Simulation summary

SrO [P63/mmc], started as wurtzite | DFT-r2SCAN | volume 20.4 Å³/atom; vs measured: SrO (Fm-3m): volume 17.19 Å³/atom (298 K, diffraction)
CuAgYMg [F-43m] | DFT (LDA) | volume 18.3 Å³/atom
MnCaS2O8 [C2/m] | optB88-vdW | volume 12.8 Å³/atom
polar orthorhombic HfO2 [Pca21], at a pressure of 10 GPa | DFT-PBEsol | volume 10.5 Å³/atom; vs measured: HfO2 (P21/c) at ambient pressure: volume 11.53 Å³/atom (diffraction)
Zr2O [P-3m1] | DFT (LDA) | volume 15.4 Å³/atom
NbNiSn [F-43m], at 1.5 GPa | r2SCAN+rVV10 | volume 17.4 Å³/atom
Mn2Ni3Y [P6/mmm] | DFT-r2SCAN | volume 14.8 Å³/atom
PtCu [P4mm] | DFT-r2SCAN | volume 13.4 Å³/atom